Crystal & Space group & System & Functional & Remark & Magnetization M [μB per atom] & lab value \\
\hline
L12 Ni3Co & Pm-3m & - & vdW-DF2 & - & 0.89 & Co0.25Ni0.75 (alloy, fcc, Fm-3m): saturation moment per atom 0.876 μB (298 K) \\
Bi1 Eu2 Sb2 & Immm & - & DFT (r2SCAN) & - & 2.74 & - \\
Zr4VWN6 & C2/m & - & DFT-PBEsol & not the ground state & 0.13 & - \\
hexagonal FeGe & P6/mmm & -3% biaxial strain in the (10-10) plane & AM05+SOC & - & 0.62 & unstrained FeGe (cubic B20, P213): saturation moment per atom 0.5 μB \\
full-Heusler MnCo2Al & - & +0.8% biaxial strain in the (001) plane & WC & - & 1.01 & unstrained MnCo2Al (Fm-3m): saturation moment per atom 0.99 μB (polycrystal, 5 K, SQUID magnetometry) \\
Cu3Au-type Ni3In & - & +2% uniaxial strain along [110], other dimensions held & r2SCAN+rVV10 & - & 0.24 & - \\
Co4 Ir1 Sc1 & F-43m & - & DFT (r2SCAN) & - & 1.23 & - \\
Fe2 Mn1 Ti3 & P4/mmm & at 8 GPa & DFT (r2SCAN) & - & 0.09 & - \\
Mn3FeAl4 & P4/mmm & - & LDA (VWN) & - & 0.74 & - \\
B2 Co3 Y1 & P6/mmm & on the lattice of ScCo3B2 & hybrid DFT (HSE06) & doubtful & 0.17 & - \\
Cl3 Cu1 & C2/m & -3.6% uniaxial strain along [001] & PBEsol+SOC & - & 0.00 & - \\
Fe3Se & Cmcm & - & HSEsol & - & 2.30 & - \\
Fe2 In1 Re1 & Fm-3m & - & DFT-PBEsol & doubtful: a reported test of magnetic order or of stability may not show what is said of it & 0.55 & - \\
Ni1 O3 Si1 & R-3 & on the lattice of NiGeO3 & DFT (r2SCAN) & - & 0.40 & - \\
Cr1 Cu1 O2 & Cmcm & -1.5% uniaxial strain along [100] & DFT (LDA) & - & 0.00 & - \\
Se2 Te2 V1 W1 & P3m1 & - & SCAN+rVV10 & - & 0.17 & - \\